Calculated properties

At the optB88-vdW//rev-vdW-DF2 level, orthorhombic ScSi(110) surface (Cmcm, #63) (outer planes as cut: Sc/Sc/Si/Si at depths of 0.0/1.0/2.1/2.7 Å, axes: 4.0 × 9.9 × 3.7 Å) (remark: not checked against measurements) shows a WF of 3.61 eV.
At the optB88-vdW//rev-vdW-DF2 level, orthorhombic Rh₂Si(100) surface (Pnma, #62) (outer planes as cut: Si/Si/Rh/Rh at depths of 0.0/0.3/0.7/1.4 Å, axes: 5.5 × 3.9 × 7.4 Å) (remark: not checked against measurements) shows a WF of 4.88 eV.
At the r²SCAN+rVV10 on rescaled PBEsol geometries level, the (3 2 -1) surface of MoSi2 (C11b structure, unreconstructed, vicinal to (110), lowest-energy edge termination in PBEsol at midway chemical potentials, whose least coordinated atom is Si with 5 neighbours, stoichiometric) (remark: not checked against measurements) shows a WF of 4.36 eV.
At the RPBE on rescaled PBEsol geometries level, the (5 1̄ 1) free surface of cubic NiAl (Pm3̄m, #221) (unreconstructed, vicinal to Al-ended (100), lowest-energy edge termination in PBEsol at midway chemical potentials, whose least coordinated atom is Al with 7 neighbours, with 1 fewer Al atom per period than the crystal and its terraces would have) (remark: not checked against measurements) shows a WF of 4.05 eV.
According to r²SCAN+rVV10//rev-vdW-DF2, orthorhombic NiSi(201) surface (Pnma, #62) (outer planes as cut: Si/Ni/Si/Ni at depths of 0.0/0.4/0.5/0.6 Å, axes: 5.2 × 3.4 × 5.6 Å) (remark: not checked against measurements) has a WF of 4.85 eV. As measured, NiSi (Pnma) has a work function of 4.7 eV.
At the optB88-vdW//rev-vdW-DF2 level, cubic RuSi(100) surface (Pm3̄m, #221) (outer planes as cut: Ru/Si/Ru/Si at depths of 0.0/1.5/2.9/4.4 Å) (remark: not checked against measurements) shows a WF of 4.70 eV.
According to rev-vdW-DF2, orthorhombic TiSi(201) surface (Pnma, #62) (outer planes as cut: TiSi/Ti/Ti/TiSi at depths of 0.0/0.6/0.7/1.3 Å, axes: 6.5 × 3.6 × 5.0 Å) (remark: not checked against measurements) has a WF of 4.18 eV.
At the r²SCAN level, the (111) surface of TiC (Fm-3m) (17.5 Å slab, with a stepped cut in a cell of 6.12 × 6.12 Å at 60°) (remark: r2SCAN probably overstates the clean faces' magnetism) shows a WF of 4.95 eV. Measurements on the (111) surface of TiC (Fm-3m) find a work function of 4.7 eV ((111) face).
According to r²SCAN+rVV10, Ir-doped Ru(0001) with 0.25 ML Ir substituted in the surface layer (remark: the program warned about an electronic state; the added element's arrangement is assumed) has a WF of 5.27 eV.
At the r²SCAN+rVV10//rev-vdW-DF2 level, orthorhombic RhSi(111) surface (Pnma, #62) (outer planes as cut: Rh/Si2/Rh/Si at depths of 0.0/0.1/0.3/0.4 Å, axes: 5.6 × 3.1 × 6.4 Å) (remark: not checked against measurements) shows a WF of 4.91 eV.
According to RPBE//rev-vdW-DF2, orthorhombic IrSi(101) surface (Pnma, #62) (outer planes as cut: Si/Si/Ir2/Ir at depths of 0.0/0.5/0.7/2.4 Å, axes: 5.6 × 3.3 × 6.3 Å) (remark: not checked against measurements) has a WF of 4.95 eV. When IrSi (Pnma) is measured, the work function is 5.08 eV (photoemission in UHV).
According to r²SCAN, the (0001) surface of Be (P63/mmc) (17.8 Å slab, relaxed in the 1×1 cell, cut between atomic planes 1.78 Å apart) has a WF of 5.37 eV. In the lab, Be (hcp, P63/mmc) shows a work function of 4.98 eV.
According to r²SCAN+rVV10, a coherently strained Ag monolayer on Mo(110) (remark: the clean slab's structure differs between functionals; the added element's arrangement is assumed) has a WF of 4.49 eV.
According to RPBE//rev-vdW-DF2, cubic PtAl₂(111) surface (Fm3̄m, #225) (outer planes as cut: Al/Al/Pt/Al at depths of 0.0/1.7/2.6/3.4 Å) (remark: not checked against measurements) has a WF of 4.30 eV.
At the rev-vdW-DF2 level, cubic Mo₃Si(211) surface (Pm3̄n, #223) (outer planes as cut: Mo2Si2/Mo2/Mo2/Mo2Si2 at depths of 0.0/0.5/1.5/2.0 Å) (remark: not checked against measurements) shows a WF of 4.32 eV.
At the RPBE//rev-vdW-DF2 level, orthorhombic PtSi(001) surface (Pnma, #62) (outer planes as cut: Si/Si/Pt/Pt at depths of 0.0/1.0/1.7/2.3 Å, axes: 5.7 × 3.6 × 6.0 Å) (remark: not checked against measurements) shows a WF of 4.79 eV. Experimentally, PtSi (Pnma) has a work function of 5.4 eV (300 K).
According to RPBE on rescaled PBEsol geometries, the (2 -1 1) surface of RuAl (Pm-3m) (unreconstructed, vicinal to Al-ended (100), lowest-energy edge termination in PBEsol at midway chemical potentials, whose least coordinated atom is Al with 6 neighbours, stoichiometric) (remark: not checked against measurements) has a WF of 4.18 eV.
At the optB88-vdW//rev-vdW-DF2 level, cubic CoSi(110) surface (P2₁3, #198) (outer planes as cut: CoSi/Co/Co/CoSi at depths of 0.0/0.7/0.9/1.6 Å) (remark: not checked against measurements) shows a WF of 4.81 eV. In the lab, CoSi (P213) shows a work function of 4.87 eV (polycrystal).
According to r²SCAN, cubic TiN(100) surface (Fm3̄m, #225) (bulk cleaved between atomic layers separated by 2.12 Å, 16.9 Å slab with Ti and N in each outermost layer, after relaxation in the 1×1 in-plane cell) has a WF of 2.76 eV. In experiments on TiN (Fm-3m), the work function is 4.7 eV.
According to r²SCAN+rVV10, a coherently strained W monolayer on Ta(110) (remark: the added element's arrangement is assumed) has a WF of 4.83 eV.
According to PBEsol, cubic Rh(112) surface (Fm3̄m, #225) (unreconstructed (111) vicinal) (remark: not checked against measurements) has a WF of 4.98 eV. When Rh (fcc, Fm-3m) is measured, the work function is 4.8 eV (photoelectric).
At the RPBE level, Ti(0001) under 3% of biaxial tension shows a WF of 3.90 eV.
At the r²SCAN+rVV10//rev-vdW-DF2 level, hexagonal TaSi₂(101̄0) surface (P6₄22, #181) (outer planes as cut: Ta/Si2/Si/Ta2 at depths of 0.0/0.7/1.3/2.1 Å) (remark: not checked against measurements) shows a WF of 3.89 eV. In the lab, TaSi2 (P6222) shows a work function of 4.71 eV (298 K).
According to optB88-vdW//rev-vdW-DF2, orthorhombic Ni₂Si(111) surface (Pnma, #62) (outer planes as cut: Ni/Ni/Ni/Ni at depths of 0.0/0.2/0.3/0.5 Å, axes: 5.0 × 3.7 × 7.0 Å) (remark: not checked against measurements) has a WF of 5.01 eV. Measurements on Ni2Si (Pnma) find a work function of 4.9 eV.
According to LDA on rescaled PBEsol geometries, CoSi₂(335) surface (fluorite structure, unreconstructed, vicinal to (111), terraces terminated by a complete Si-Co-Si trilayer, most stable edge termination in PBEsol at mid-range chemical potentials, lowest-coordinated atom 5-fold Si, Si excess of 1 per period relative to bulk plus terraces) (remark: not checked against measurements) has a WF of 5.05 eV.
At the rev-vdW-DF2 level, the (100) surface of IrAl (Pm-3m) (outer planes as cut: Al/Ir/Al/Ir at depths of 0.0/1.5/3.0/4.5 Å) (remark: not checked against measurements) shows a WF of 4.53 eV.
At the r²SCAN+rVV10//rev-vdW-DF2 level, the (102) surface of Al3Ti (I4/mmm) (axes: 3.8 × 3.8 × 8.6 Å) (remark: not checked against measurements) shows a WF of 4.08 eV.
At the optB88-vdW//rev-vdW-DF2 level, orthorhombic TiSi₂(113) surface (Fddd, #70) (outer planes as cut: Si/Ti/Ti/Si at depths of 0.0/0.2/0.8/1.0 Å, axes: 4.8 × 8.3 × 8.5 Å) (remark: not checked against measurements; the surface reconstructs far from this termination) shows a WF of 4.30 eV. When TiSi2 (Fddd) is measured, the work function is 3.95 eV.
At the RPBE level, a pseudomorphic Ru bilayer on the Cu(111) surface (remark: the added element's arrangement is assumed) shows a WF of 4.71 eV.
According to optB88-vdW//rev-vdW-DF2, hexagonal Ti₅Si₃(101̄0) surface (P6₃/mcm, #193) (outer planes as cut: Si2/Ti2/Ti2/Ti2Si2 at depths of 0.0/0.4/0.9/2.5 Å) (remark: not checked against measurements) has a WF of 4.76 eV. As measured, Ti5Si3 (P63/mcm) has a work function of 3.71 eV.
According to r²SCAN+rVV10, Ir(111) with Al in a quarter of its top layer (remark: the added element's arrangement is assumed) has a WF of 5.37 eV.
At the RPBE level, a coherently strained Cu monolayer on W(110) (remark: the added element's arrangement is assumed) shows a WF of 4.23 eV.